ordered Hg0.5Zn0.5Se0.5Te0.5 in #160; PBE+D3(BJ); formation energy from the elements: -0.24 eV atom⁻¹
L10 NiFe, -1% biaxial strain in the (001) plane; DFT (PBEsol); a-axis length: 2.442 Å; unit-cell edge length c: 3.568 Å; volumetric mass density: 8.937 g/cm³; mean NN distance: 2.442 Å; shortest Fe nearest-neighbour distance: 2.442 Å; longest Fe–neighbour distance in the first coordination sphere: 2.483 Å [measured: unstrained NiFe (tetrataenite, P4/mmm): a = 2.533, c = 3.582 Å (X-ray diffraction), density 8.275 g/cm³ (calculated from cell)]
ordered Ge0.75Si0.25O2 in #10, +2% biaxial strain in the (100) plane; DFT (PBE); calculated min. direct gap: 1.481 eV
Pb2AsTaO6 in #38; r2SCAN meta-GGA (remark: doubtful: it includes the strain energy of another functional's geometry); formation energy from the elements: -1.90 eV atom⁻¹
ordered PbZnS0.5Se1.5 in #6; r2SCAN+rVV10 (remark: doubtful: it includes the strain energy of another functional's geometry); formation energy from the elements: -0.60 eV atom⁻¹
GaScAs2O8 in #81; DFT (PBEsol) (remark: doubtful); mean NN distance: 1.743 Å; mean bond length between the As site and its 4 nearest neighbours: 1.712 Å
CsCl in Pm-3m, -1.5% biaxial strain in the (110) plane; MS2 (remark: without LO-TO splitting); highest Γ-point phonon frequency: 105 cm⁻¹ [measured: CsCl (Pm-3m): highest zone-centre phonon 101 cm⁻¹ (film, far-infrared transmission)]
NbTi3HfN5 in #160, +0.5% biaxial strain in the (0001) plane; DFT (PBE); a-axis length: 3.089 Å; unit-cell edge length c: 37.52 Å; volumetric mass density: 7.790 g/cm³; mean NN distance: 2.162 Å; shortest Hf nearest-neighbour distance: 2.216 Å; longest Hf–neighbour distance in the first coordination sphere: 2.222 Å
W3NbO8 in #65, +4.5% uniaxial strain along [001], other dimensions held; PET-OMAD-S (machine-learned potential) (remark: doubtful: the cells may differ in a second way, such as a distortion that only some of them made, so their differences needn't come from the stated change); energy difference ΔE with respect to the unstrained lattice: 52.14 meV atom⁻¹; longitudinal stress in uniaxial tension (+) or compression (−): 17.80 GPa
ordered CdTe0.75Se0.25 in #215, +3.6% shear strain between [001] and [110]; DFT-LDA; calculated min. direct gap: 0.347 eV
ordered PdNiSi0.5Ge1.5 in #6; MACE-MPA-0 (machine-learned potential); formation energy from the elements: -0.40 eV atom⁻¹
ordered Sn0.125Si0.875C in #6; GFN1-xTB (tight binding); calculated min. direct gap: 2.144 eV
InAlSeTe2, 2D form; DFT (PBEsol); density of states N(E) averaged over approximately EF ± 0.2 eV: 0.289 states/eV per atom
hexagonal CdTe in #186, +1% uniaxial strain along [1-100], other dimensions held; SevenNet-0 (machine-learned potential); energy difference ΔE with respect to the unstrained lattice: 0.539 meV atom⁻¹; longitudinal stress in uniaxial tension (+) or compression (−): 0.473 GPa
CeScSi-type TiGdGe, -3% biaxial strain in the (001) plane, other dimensions held; r2SCAN meta-GGA; total magnetic moment per atom: 2.98 μB/atom [measured: unstrained TiGdGe (I4/mmm): saturation moment per atom 2.333 μB (polycrystal, 10 K, saturation magnetisation)]
V2MnRb2O8 in #100; r2SCAN meta-GGA; total magnetic moment per atom: 0.23 μB/atom